Simulation summary

In2MgSiO6 (I4/m) was studied in MACE-MPA-0 (machine-learned potential) (remark: without LO-TO splitting), where its ω_max(Γ) equals 873 cm^-1. A freestanding sheet of NbZrHfSe6 (strained +0.75% along both in-plane axes) was studied in revPBE, where its calculated E_gap equals 0.00 eV. Within PBEsol, ScGe (Cmcm) is found to have a volume per atom of 18.9 Å³/atom. Within PET-MAD-S 1.6 (machine-learned potential), WTaN2 (Pmm2) (Pmm2-type order, 33% pairs of dissimilar atoms) is found to have a volume per atom of 10.4 Å³/atom. Al6CuRh (P-6m2) (at 2.5 GPa) was studied in LAK, where its calculated E_gap equals 0.00 eV. Within HSE06@PBE, 4H-carborundum ((0001) in-plane biaxial strain of -3.6%) is found to have a calculated E_gap of 2.84 eV. As measured, unstrained SiC (4H, P63mc) has a band gap of 3.2 eV (scanning tunnelling spectroscopy). Within MS2, spinel V3O4 ((001) in-plane biaxial strain of -2.4%) is found to have a volume per atom of 10.9 Å³/atom. Within PBEsol, zirconium disulphide (P4_2/nmc) is found to have a theoretical density of 4.293 g cm⁻³, a mean distance to the closest neighbouring atom of 2.538 Å, a unit-cell edge length a of 4.369 Å, a cell length c of 6.296 Å and a shortest Zr–X distance (X any atom) of 2.538 Å. In experiments on ZrS2 (phase not stated), the density is 3.87 g/cm³ (hexagonal). MgCaTe2Se8 (I-4) (at 4 GPa) was studied in PBEsol, where its electronic DOS in a window of about ±0.4 eV centered on the Fermi energy equals 0.428 states/eV per atom. CdK2H2Br2 (P4/mmm) was studied in PBE+D3(BJ), where its ΔEf equals -0.88 eV/atom. marcasite-type RuSb2 (Pnnm) (+1.5% biaxial strain in the (100) plane, other dimensions held) was studied in PBE+D2 (remark: doubtful: so small a gap may close between the k-points), where its calculated E_gap equals 0.03 eV. When unstrained RuSb2 (Pnnm) is measured, the band gap is 0.33 eV (electrical transport). Within PET-OMat-S (machine-learned potential), Al8EuLa (Cmmm) is found to have a ΔEf of -0.33 eV/atom. Within PET-MAD-S 1.6+D3(BJ) (machine-learned potential), wurtzite beryllium telluride is found to have a volume per atom of 22.3 Å³/atom. YNbO4 (P2/c) was studied in PBE, where its unit-cell edge length a equals 5.133 Å, its b equals 5.487 Å, its cell length c equals 5.339 Å, its theoretical density equals 5.458 g cm⁻³, its mean distance to the closest neighbouring atom equals 1.978 Å and its lattice angle β of the conventional cell equals 95.89 °. When YNbO4 (C2/c) is measured, the density is 5.52 g/cm³. Within PBEsol, Zr2CTe (P63/mmc) (remark: without LO-TO splitting) is found to have an ω_max(Γ) of 531 cm^-1. Within r2SCAN, Pt3PdGeSi3 (Pm) (+1% uniaxial strain along [010]) is found to have a volume per atom of 15.4 Å³/atom.